Simulation summary

When RbMgBiCl₆ in P312, no. 149 (at 1.5 gigapascals) is calculated with HSE06 hybrid DFT, the a is 6.797 Å, the c is 6.723 Å, the mass density is 3.280 g/cm3, the mean NN distance is 2.595 Å, the distance from magnesium to the closest atom in its first coordination shell is 2.496 Å and the longest Mg–neighbour distance in the first coordination sphere is 2.496 Å. We ran HSE06 hybrid DFT on ordered PbZnSe₁.₅Te₀.₅ in C2, no. 5 and found that its computed band gap Eg is 1.3 eV. When Nb5Se4 in I4/m (+3% biaxial strain in the (110) plane, other dimensions held) is calculated with DFT (PBEsol), the N(E) within ~0.2 eV of EF is 0.586 states/eV per atom, the strain energy is 29.19 meV per atom and the average of the two in-plane principal stresses (tension taken as positive) is 7.745 GPa. We ran PET-MAD-S 1.6 (machine-learned potential) on TaCrW₂C₃ in R3m, no. 160 (at 9 gigapascals) and found that its average volume per atom is 11 Å3/atom. We ran r2SCAN meta-GGA on CuCN₂ in R-3m, no. 166 (-3% uniaxial strain parallel to [0001]) and found that its average Poisson strain is 1.379 %. When Mg₃Cu₄Ga in I4/mmm, no. 139 is calculated with r2SCAN+SOC, the formation energy is -0.1 eV atom⁻¹. We ran DFT-LDA on SnS in P2₁/m, no. 11 and found that its electron effective mass is 0.23 m0. In experiments on SnS (orthorhombic, Pnma), the electron mass is 0.45 m_e (density-of-states). We ran PBEsol+D3 on ordered RbMg₀.₅Cd₀.₅F₃ in Fm-3m, no. 225 and found that its Poisson's ratio (Voigt–Reuss–Hill average) is 0.288, its vL (polycrystal) is 4.919 km s⁻¹, its transverse sound velocity vt of the polycrystalline aggregate is 2.684 km s⁻¹ and its θD from elastic constants is 361.9 K. We ran DFT (PBEsol) on Ag₂SnP₂ in P-3m1, no. 164 and found that its average volume per atom is 19 Å3/atom. We ran DFT (PBEsol) on EuGaSi in P6₃/mmc, no. 194 and found that its N(E) within ~0.4 eV of EF is 2.249 states/eV per atom, its spin polarization near EF is 83.21 % and its largest single-site spin moment (m_max) is 6.487 Bohr magnetons. We ran DFT-LDA on KNbO₃ in P4mm, no. 99 and found that its average volume per atom is 12 Å3/atom. Experiment gives KNbO3 (P4mm) a volume of 12.98 Å³/atom (diffraction). When AgAlO2 in P63/mmc (+1.2% biaxial strain in the (11-20) plane) is calculated with DFT (PBEsol), the absorption edge at α = 10 μm⁻¹ is 2.885 eV, the optical reflectivity at a wavelength of 589 nm is 21.77 %, the index of refraction n for 589 nm light is 2.749, the extinction coefficient at 589 nm is 0.000, the index of refraction n for 193 nm light is 0.932 and the extinction coefficient at 193 nm is 0.764.